Calculations on SrAg (space group P4/mmm) with PET-OMAD-S (machine-learned potential) yield a bulk modulus of 31 GPa.
As measured, BaFBr (P4/nmm) has a bulk modulus of 42 GPa (powder, high-pressure X-ray diffraction). With DFT (PBEsol), we obtain for matlockite-type BaFBr (space group P4/nmm) a bulk modulus of 43 GPa.
Calculations on ScInN2 (space group P4/mmm) with r2SCAN meta-GGA yield a bulk modulus of 198 GPa.
In experiments on CoAl (Pm-3m), the bulk modulus is 162 GPa. Calculations on B2 CoAl (space group Pm-3m) with DFT (PBEsol) yield a bulk modulus of 194 GPa.
With DFT (PBEsol), we obtain for Hf$_{2}$CO (space group R-3m) a bulk modulus of 225 GPa.
Measurements on CdS (P63mc) at ambient pressure find a bulk modulus of 60.7 GPa. Calculations on zincblende cadmium(II) sulfide (pressure: 2 GPa) with DFT (PBE) yield a bulk modulus of 62 GPa.
Calculations on MoVC$_{2}$ (space group P-3m1) with DFT (PBEsol) yield a bulk modulus of 331 GPa.
With DFT (PBEsol), we obtain for TiSi2C3 (space group I-4m2) a bulk modulus of 200 GPa.
Calculations on HfScCo$_{4}$Si$_{4}$ (space group Cmmm) with PET-OMAD-S (machine-learned potential) yield a bulk modulus of 176 GPa.
With PET-OMAD-S (machine-learned potential), we obtain for LaRu$_{2}$Si$_{2}$ (space group Fmmm) a bulk modulus of 127 GPa.
With PET-OMAD-S (machine-learned potential), we obtain for Sr2H2BrCl (space group P4mm) a bulk modulus of 37 GPa.
With PET-OMAD-S (machine-learned potential), we obtain for HfPtSi (space group F-43m) a bulk modulus of 155 GPa.
Calculations on Li$_{2}$AuSn (space group F-43m) with DFT (PBEsol) yield a bulk modulus of 66 GPa.
Calculations on HfMoN (space group P3m1) with PET-OMAD-S (machine-learned potential) yield a bulk modulus of 229 GPa.
In the lab, unstrained PbS (galena, Fm-3m) shows a bulk modulus of 58.6 GPa (298 K, adiabatic, from single-crystal constants). Calculations on PbS (lead sulphide) (space group Fm-3m) (same cell size and shape as PbSe) with PET-OMAD-S (machine-learned potential) yield a bulk modulus of 37 GPa.
Calculations on B2 CaPd with PET-MAD-S 1.6 (machine-learned potential) yield a bulk modulus of 63 GPa.